Simulation summary

- BaCuSeF [P4/nmm, No. 129], geometry optimized with r2SCAN: G₀W₀@r2SCAN, plus r2SCAN's shift by spin-orbit coupling theoretical minimum direct band gap 2.86 eV; vs measured: band gap = 3.0 eV (optical measurement)
- MnPtGa [P-62m, No. 189]: r2SCAN+SOC orbital moment μL of Mn for spins parallel to the c axis 0.027 Bohr magnetons, orbital moment μL of Ga for spins parallel to the c axis -0.007 Bohr magnetons, mL(Mn) with spins along the a direction 0.019 Bohr magnetons, mL(Ga) with spins along the a direction -0.007 Bohr magnetons
- CrTi2F9 [C2, No. 5]: GW (G₀W₀@r2SCAN) theoretical minimum direct band gap 1.69 eV, theoretical band-gap energy (incl. SOC) 1.65 eV, renormalisation factor Z at the valence-band maximum 0.49, quasiparticle weight at the conduction band minimum 0.54
- La12Co6Sb [Im-3]: r2SCAN mean spins by Hirshfeld partitioning (Co) 0.77 μB
- fergusonite YNbO4 [C2/c], interstitial Nb: r2SCAN with HSE06 band edges ε(2+/+) − Ev 3.53 eV, Ec − ε(2+/+) 1.71 eV, ε(+/0) − Ev 3.77 eV, Ec − ε(+/0) 1.47 eV, ε(0/−) − Ev 4.39 eV, Ec − ε(0/−) 0.84 eV
- DyPtGe2 [Immm, No. 71]: r2SCAN EFG Vzz (Pt) 6.43 ×10²¹ V/m², (Vxx − Vyy)/Vzz at the Pt site 0.88
- Ta10Nb [C2/m, No. 12]: r2SCAN spectral extent of optical hyperbolicity 0.00 eV
- Mg2NiIr3Ge4 [P-4m2, No. 115]: r2SCAN EFG Vzz (Ni) 0.16 ×10²¹ V/m²
- SiAs4Te7 [P-3m1], holes: HSE06+SOC S (300 K, doping 1e+21 cm⁻³) 6 μV K⁻¹
- Ba2HfSe4 [I4/mmm, No. 139], p-type carriers: r2SCAN+SOC (remark: The undoped crystal's own electrons and holes change the coefficient by 10 μV/K or more up to 10¹⁸ per cm³ at 600 K and up to 10¹⁹ at 900 K, and the second set's often at heavier doping and lower temperature too. Those values, of which some even have their sign reversed, hang on the gap, and on giving electrons and holes the same relaxation time. r2SCAN usually makes a gap too narrow. HSE06 gives these bands a gap of 1.12 eV) (S²σ/τ)_max at room temperature subject to abs(S) ≥ 100 μV/K 17 ×10¹⁰ W/(m K² s)
- BaIrTeO6 [P312]: r2SCAN absolute value of the nuclear quadrupole coupling constant of iridium 611 MHz, highest Ir NQR frequency 315 MHz
- InAsO4·H2O [P-1], at 300 K: r2SCAN percentage of the inverse lifetime of heat-carrying phonons due to four-phonon collisions 8, percentage contribution of tunneling to thermal conductivity 6
- Ce2SnAt2 [R-3m, No. 166]: HSE06 theoretical minimum direct band gap 0.52 eV
- F-43m TiPtSn(110) on Pna21 BiInO3(010): r2SCAN+rVV10 with HSE06 band edges Ec(TiPtSn) - Ec(BiInO3) -0.75 eV
- W3MnB3 [Cmcm, No. 63]: r2SCAN+SOC MCA constant 8.79 MJ/m³, E_MCA 4.0 meV per magnetic atom, magnetocrystalline anisotropy field μ₀H_A 75 T, κ (magnetic hardness) 11.23, theoretical maximum energy product 17 kJ/m³
- Co2Rh4GaAl [P4/mmm, No. 123]: r2SCAN EFG Vzz (Rh) 0.57 ×10²¹ V/m², (Vxx − Vyy)/Vzz at the Rh site 0.11, EFG Vzz (Ga) 0.08 ×10²¹ V/m², (Vxx − Vyy)/Vzz at the Ga site 0.00, absolute value of the nuclear quadrupole coupling constant of gallium 0.320 MHz, highest Ga NQR frequency 0.160 MHz